How well do first-principles methods describe C2H8CuMoN2O4 (P21/c)?

Volume. Calculations give 9.07 Å³/atom with r²SCAN+rVV10. In the lab it is 9.54 Å³/atom (303 K, diffraction).